Simulation summary

Within PBE, tetragonal Ge3Si in P-4m2, No. 115 (uniaxial [001] strain of +3%) is found to have a volume of 23.3 Å³ per atom.

hexagonal WC in P-6m2 (at 7.5 GPa) was studied in r2SCAN, where its volume equals 10.2 Å³ per atom. As measured, WC (P-6m2) at ambient pressure has a volume of 10.32 Å³/atom (diffraction).

Within LDA, TiCu2Al in P4mm is found to have a volume of 13.0 Å³ per atom. Experimentally, TiCu2Al (Fm-3m) has a volume of 13.66 Å³/atom (diffraction).

trigonal AlBNP in P3m1, No. 156 was studied in PET-MAD-S 1.6+D3(BJ) (machine-learned potential), where its volume equals 11.3 Å³ per atom.

Within PW91, cubic InTe in Fm-3m, No. 225 (external pressure of 2 GPa) is found to have a volume of 29.6 Å³ per atom. In experiments on InTe (Fm-3m) at ambient pressure, the volume is 29.22 Å³/atom (diffraction).

Al (external pressure of 6 GPa) was studied in r2SCAN, where its volume equals 15.1 Å³ per atom. In experiments on Al (Fm-3m) at ambient pressure, the volume is 16.41 Å³/atom (diffraction).

Within PBEsol, tetragonal CTiW in I-4m2, No. 119 is found to have a volume of 12.6 Å³ per atom.

Within r2SCAN, hexagonal diamond Si (+2% isotropic strain within the (0001) plane) is found to have a volume of 20.8 Å³ per atom. When unstrained Si (Fd-3m) is measured, the volume is 20.02 Å³/atom (diffraction).

NTi (external pressure of 7.5 GPa) was studied in MEAM (force field), where its volume equals 9.4 Å³ per atom. Experimentally, NTi (Fm-3m) at ambient pressure has a volume of 9.51 Å³/atom (diffraction).

rocksalt BrNa was studied in LDA, where its volume equals 24.1 Å³ per atom. When it is measured, the volume is 26.65 Å³/atom (305 K, diffraction).

ferroelectric LiNbO3 in R3c was studied in PBE, where its volume equals 10.9 Å³ per atom. Experiment gives it a volume of 10.61 Å³/atom (293 K, diffraction).

B1 LaP was studied in MS2, where its volume equals 27.6 Å³ per atom. When LaP (Fm-3m) is measured, the volume is 27.34 Å³/atom (diffraction).

Within GFN1-xTB (tight binding), CuAu-ordered AsGa2P (+1.5% isotropic strain within the (001) plane) is found to have a volume of 23.5 Å³ per atom.

Within EAM (force field), Ag (+0.75% isotropic strain within the (001) plane) is found to have a volume of 17.2 Å³ per atom. In experiments on unstrained Ag (Fm-3m), the volume is 17.05 Å³/atom (293 K, diffraction).

trigonal BeS2Zn in P3m1, No. 156 (uniaxial [0001] strain of -1%) was studied in PBEsol, where its volume equals 16.6 Å³ per atom.

tetragonal C2NbTa in P4/mmm, No. 123 was studied in PBE, where its volume equals 11.2 Å³ per atom.

W in Im-3m was studied in PET-OMAD-S (machine-learned potential), where its volume equals 15.7 Å³ per atom. Experiment gives it a volume of 15.85 Å³/atom (diffraction).

Ti2AlN in P63/mmc was studied in r2SCAN, where its volume equals 13.1 Å³ per atom.

Within PET-OMAD-S (machine-learned potential), rhombohedral N2ScY in R3m, No. 160 is found to have a volume of 16.0 Å³ per atom.

rhombohedral CNNbV in R3m, No. 160 was studied in PBEsol, where its volume equals 9.8 Å³ per atom.

Within PBE+D3(BJ), ClNa (uniaxial [110] strain of +1.6%) is found to have a volume of 22.2 Å³ per atom. Experimentally, unstrained ClNa (Fm-3m) has a volume of 22.19 Å³/atom (diffraction).

B1 BrLi was studied in PBEsol, where its volume equals 19.8 Å³ per atom. Experimentally, BrLi (Fm-3m) has a volume of 20.81 Å³/atom (diffraction).

CsCl-type BePd was studied in PBEsol, where its volume equals 10.9 Å³ per atom. In the lab, it shows a volume of 11.13 Å³/atom (diffraction).

hexagonal Al5Mo in P6322, No. 182 was studied in PBEsol, where its volume equals 15.2 Å³ per atom. Experimentally, it has a volume of 15.43 Å³/atom (diffraction).

MgCdTe2 in Cm was studied in PET-OMAD-S (machine-learned potential), where its volume equals 33.8 Å³ per atom.

beta-cristobalite O2Si in I-42d, No. 122 was studied in PET-OMAD-S (machine-learned potential), where its volume equals 15.2 Å³ per atom. Experimentally, O2Si (P3121) has a volume of 12.58 Å³/atom (diffraction).

WTaCuAl5 in P4/mmm was studied in PBEsol, where its volume equals 14.9 Å³ per atom.

Within PBEsol, rhombohedral Ba2N in R-3m, No. 166 is found to have a volume of 33.3 Å³ per atom. Experiment gives it a volume of 35.03 Å³/atom (293 K, diffraction).

tetragonal KLiTe in P4/nmm, No. 129 (external pressure of 1 GPa) was studied in PET-OMat-S (machine-learned potential), where its volume equals 29.0 Å³ per atom. Experiment gives KLiTe (P4/nmm) at ambient pressure a volume of 30.12 Å³/atom (diffraction).

hexagonal Cs3Sb in P63/mmc, No. 194 was studied in PET-MAD-S 1.6 (machine-learned potential), where its volume equals 56.0 Å³ per atom.

tetragonal N2Sr2Zn in I4/mmm, No. 139 was studied in PBEsol, where its volume equals 18.6 Å³ per atom. Measurements on it find a volume of 19.24 Å³/atom (diffraction).

Within rigid-ion Morse (force field), MgO in Fm-3m (-1.2% biaxial strain in the (111) plane) is found to have a volume of 9.4 Å³ per atom. When unstrained MgO (Fm-3m) is measured, the volume is 9.34 Å³/atom (diffraction).